Computed values

formula & symmetry & system & theory & remark & result & experiment \\
\hline
GeSi$_{2}$N$_{4}$ & No. 74 & - & GGA-PBE & - & lowest ω$_{opt}$(Γ) (< 0 if imaginary) 168.4 1/cm & - \\
niobium zirconium molybdenum silicide (NbZrMo$_{2}$Si$_{8}$) & No. 38 & - & r2SCAN+SOC & - & density of states N(E) averaged over approximately E$_{F}$ ± 0.4 eV 0.380 states/eV per atom & - \\
ω-Ta & - & - & GGA-PBE & - & atomic volume 19 Å³ per atom & Ta (P-421m): volume = 18.44 Å³/atom (295 K, diffraction) \\
platinum telluride (PtTe$_{2}$) & - & two-dimensional crystal, uniaxial ε = +2.25% along the shortest lattice translation & PBE+SOC & - & orientationally averaged effective hole mass (harmonic average) 0.386 m_0 & - \\
ordered Si$_{1.5}$Ge$_{0.5}$C & No. 25 & (010) in-plane biaxial strain of +1.6%, no out-of-plane cell relaxation & GGA-PBEsol & doubtful: the k-mesh, or the interpolation on it, may be too coarse & E$_{strained}$ − E$_{unstrained}$ 6.682 meV atom⁻¹; mean in-plane normal stress in the tension-positive convention 5.264 GPa & - \\
intermetallic SrLa & No. 166 & - & LDA & - & computed band-gap energy 0.0 eV & - \\
SiSSe & P3m1 & - & rSCAN & - & computed lowest direct bandgap 1.782 eV & - \\
TiPS$_{3}$ & - & two-dimensional crystal & r²SCAN & doubtful: it includes the strain energy of another functional's geometry & ΔE$_{f}$ -0.8 eV per atom & - \\